Computed values

According to r2SCAN, orthorhombic perovskite sodium manganese trifluoride has an atomic volume of 12.6 A^3/atom. Experimentally, it has a volume of 12.76 Å³/atom (diffraction).
According to r2SCAN, nickel manganite (NiMn₂O₄) in Fd-3m, No. 227 has an atomic volume of 10.4 A^3/atom. In experiments on NiMn2O4 (Fd-3m), the volume is 10.77 Å³/atom (diffraction).
At the r2SCAN+rVV10 level, Cu₃PtTe₂I₃ in P3m1, No. 156 shows an atomic volume of 26.7 A^3/atom.
At the r2SCAN level, thallium antimony telluride (TlSbTe₂) in R-3m, No. 166 shows an atomic volume of 34.2 A^3/atom. In experiments on TlSbTe2 (R-3m), the volume is 32.93 Å³/atom (diffraction).
According to r2SCAN, LuZrRhZn in P4/nmm has an atomic volume of 19.1 A^3/atom.
According to r2SCAN, LiTlS in P2₁3, No. 198 has an atomic volume of 23.7 A^3/atom.
At the r2SCAN level, LaAcTa2O8 in I-4 shows an atomic volume of 14.7 A^3/atom.
At the r2SCAN level, Ba2InO3Br in P63/mmc shows an atomic volume of 22.8 A^3/atom.